A (11-20) slab of VCoP2 in P6_3/mmc, no. 194 (4.9 Å film) was studied in DFT (PBE), where its mean nearest-neighbour distance equals 2.226 Å, its distance between the top and bottom atomic planes of the slab equals 3.691 Å and its minimum nearest-neighbour distance equals 2.160 Å.
Ta_Ag[0] in AgTa2 in Cmmm, no. 65 (36-atom cell) was studied in r2SCAN meta-GGA, where its average outward relaxation of the first-neighbor shell around the defect equals -0.001 Å and its largest displacement of a host atom equals 0.115 Å.
A (11-20) slab of CsSbF6 in R-3, no. 148 (7.6 Å film) was studied in r2SCAN+D3(BJ), where its conduction band minimum below the vacuum level equals 3.64 eV.
A (100) slab of Ge5Si in Imm2, no. 44 (8.1 Å film, hydrogen-capped) was studied in r2SCAN meta-GGA, where its calculated direct gap Eg,dir equals 1.463 eV.
Within PW91, a (110) slab of AgBa2Sb in Fm-3m, no. 225 (5.8 Å film) (remark: doubtful) is found to have a work function of 2.63 eV.
Within DFT (PBE), O_N (site 2 of 7) in Al2Sc2Y3N7 in R3m, no. 160 (1 in 21) (remark: doubtful) is found to have a net spin magnetic moment per cell of 0.348 μ_B and a largest local magnetic moment (spin contribution) of 0.026 μ_B.
In experiments on AlRu (Pm-3m), the formation enthalpy is -124.1 kJ/mol (powder, direct synthesis calorimetry). AlRu in P2_13, no. 198 was studied in PET-OMat-S (machine-learned potential), where its ΔEf equals -0.46 eV atom⁻¹.
AlInScN3 in Cm, no. 8 was studied in DFT (PBEsol), where its unit cell dimension a equals 16.17 Å, its b-axis lattice constant equals 3.112 Å, its unit cell dimension c equals 5.477 Å, its D_calc equals 5.837 g/cm³, its mean nearest-neighbour distance equals 2.103 Å and its cell angle beta (conventional cell) equals 109.1 degrees.